Crystal; Space group; System; Method; Remark; Result; measured
pyrochlore Lu2V2O7; Fd-3m; -; r²SCANh; -; "maximum local magnetic moment 0.83 μB; saturation magnetization 0.19 T; energy gain of the FM state over the most stable alternative spin configuration 7 meV per magnetic atom"; ordered moment 0.97 μB (powder, for V, 5 K, SQUID saturation moment per V), net moment 0.176 μB/atom (at 5 K, by magnetisation measurements, on a polycrystal)
LiAuSc6I12; R-3; (11-20)-oriented surface; r²SCAN+rVV10; -; "ΔE_ads(CO) with the XC functional of this run -0.79 eV; adsorbate bond length d(CO) 1.127 Å"; -
Ir28Zn28B; P3; -; r2SCAN; -; volume per atom 13.8 Å³ per atom; -
Nb29Se6S4; C2/m; -; r2SCAN; -; "mass per unit volume 7.44 g/cm3; energy relative to the most stable decomposition products 19 meV atom⁻¹; cohesive energy 6.00 eV atom⁻¹; DOS at the Fermi level 0.62 per eV per atom"; -
Hf4GaC2; Cmcm; (130) surface; r2SCAN; -; surface energy per unit area 1.94 J m⁻²; -
RaCd26S27; Fm-3m; -; r²SCANh; -; volume per atom 20.7 Å³ per atom; -
Ca3Mg5S8; R-3m; -; r2SCAN; -; magnetic moment 0.00 μ_B/atom; -
KPb4(AsO4)3; P63; -; r²SCAN+rVV10; -; formation energy from the elements -1.57 eV atom⁻¹; -
Ga2O3; P-3; (0001)-oriented surface; r²SCAN+rVV10; -; VBM depth below vacuum 8.72 eV; -
Mg2Au3TaO6; C2/m; -; r2SCAN; -; magnetic moment 0.00 μ_B/atom; -
Pd5AuSn2; Pbam; -; r2SCAN; -; bulk elastic modulus 159 GPa; -
Nb3Ir4Al2Sb3; P-43m; (211)-oriented surface; r²SCAN+rVV10; may be polar; surface energy per unit area 2.23 J m⁻²; -
Na2Mn13Ge3; I4/mmm; -; r2SCAN; -; "average surface energy γ_avg of the Wulff particle 0.57 J m⁻²; proportion of the equilibrium particle surface occupied by the dominant facet type 68 %; flatness of the Wulff polyhedron 4.22; elongation ratio of the Wulff shape 1; sphericity Ψ of the equilibrium particle shape 0.67; formation energy at a particle size of 5 nm 0.024 eV atom⁻¹"; -
RuIr2Al2Si; P4mm; (001) surface; learned potential, on a structure that it relaxed and DFT didn't; -; ML-potential ΔE_ads(CO) on the ML-relaxed, not DFT-relaxed, structure -1.23 eV; -
TiV4MoO9; P321; -; HSE06; -; theoretical Eg 1.19 eV; -
Sm2O2(CO3); Cmcm; -; r2SCAN; -; formation energy from the elements -3.05 eV atom⁻¹; -
Ba4Lu2ScHO7I2; I4mm; -; PBEsol ΔSCF, scaled to measurement; -; estimated lowest 4f→5d absorption energy of Ce³⁺ 2.43 eV; -
Tl3TaTe4; I-43m; -; HSE06; -; theoretical Eg 1.94 eV; -
Cu2InBSe4; I-4; -; r²SCANh; -; magnetic moment 0.00 μ_B/atom; -
LaCo2Al9; P6/mmm; -; r2SCAN; -; formation energy from the elements -0.42 eV atom⁻¹; -
Sc4Ir6Al17; P1; without spin polarization; r2SCAN; -; "mass per unit volume 6.76 g/cm3; cohesive energy 5.26 eV atom⁻¹; DOS at the Fermi level 0.348 per eV per atom"; -
CaSc8SiS10; P-1; -; r2SCAN; -; volume per atom 20.2 Å³ per atom; -
CuMgBeAlS4; P21/c; -; r2SCAN; -; bulk elastic modulus 66 GPa; -
RuPtGa3; I4mm; (112)-oriented surface; r2SCAN; -; surface energy per unit area 1.19 J m⁻²; -